Q: What does G0W0@r²SCAN, plus r²SCAN's shift by spin-orbit coupling give for zinc blende ZnSe in F-43m, No. 216 (r²SCAN-relaxed geometry)?
A: The calculated band gap is 2.64 eV.
As measured, ZnSe (F-43m) has a band gap of 2.7 eV (bulk).

Q: What does B3LYP give for EuCdGeS4 in Ama2, No. 40?
A: The calculated band gap is 2.53 eV.
Experimentally, it has a band gap of 2.5 eV.

Task: estimate the PBEsol with its own U and V result for PbFe12O19 in P63/mmc, No. 194 (geometry optimized at the r²SCAN+U level).
Answer: calculated band gap 2.45 eV
In experiments on it, the band gap is 2.3 eV (n-type electrode).

Task: estimate the HISS result for InPS4 in I-4, No. 82 (r²SCAN-relaxed geometry).
Answer: calculated band gap 4.01 eV
When it is measured, the band gap is 3.44 eV.